MgCd2Zn3O6 (space group P3m1, trigonal), under biaxial strain of +2% in the (0001) plane by LDA => energy relative to the unstrained cell 4.930 meV/atom, mean in-plane stress, positive in tension 3.174 GPa
W2SeTe3 (space group P-3m1, trigonal) by LDA => calculated band gap 0.56 eV
CsCuS2 (space group Cmcm) by HSE03 => calculated smallest direct gap 1.804 eV
iron selenide (FeSe) (space group P4/nmm, tetragonal), constrained to the FeTe lattice by rVV10 => density of states within about 0.2 eV of the Fermi level 0.792 states/eV per atom, mean Fermi velocity 2.344 10⁵ m/s
selenium (Se) (space group Pbam, orthorhombic) by r²SCAN+D3(BJ) => density of states within about 0.2 eV of the Fermi level 0.448 states/eV per atom
CoTeVO6 (space group P42nm) by PBE+U => net magnetic moment 0.44 μB/atom
CoNiGe2 (space group Pmn21, orthorhombic), under biaxial strain of +1% in the (001) plane by PET-OMAD-S (machine-learned potential) => energy relative to the unstrained cell 1.520 meV/atom, mean in-plane stress, positive in tension 1.886 GPa
Ag2InGaSe4 (space group I-4, tetragonal) by PBEsol => volume 25.8 Å³/atom
TaW (space group Cmmm, orthorhombic) by PBE => density of states within about 0.2 eV of the Fermi level 0.765 states/eV per atom, mean Fermi velocity 6.244 10⁵ m/s
ZrCo6Ge6 (space group P6/mmm, hexagonal), +3% equibiaxial strain in (0001), other strain components zero by PET-MAD-S 1.6 (machine-learned potential) => energy relative to the unstrained cell 24.61 meV/atom, mean in-plane stress, positive in tension 9.516 GPa
delafossite PtCoO2 by PBEsol => lattice constant a 2.806 Å, lattice constant c 17.73 Å, density 11.79 g/cm³, mean distance to the nearest neighbour 1.912 Å, shortest distance from Pt to its first shell of neighbours 1.990 Å, longest distance from Pt to its first shell of neighbours 1.990 Å; vs expt.: a = 2.82, c = 17.8 Å (delafossite)
Mo4S3Se4Te (space group Pm), +1% uniaxial strain along [010] by PBE+D3(BJ) => longest distance from Se to its first shell of neighbours 2.539 Å, mean transverse strain -0.189 %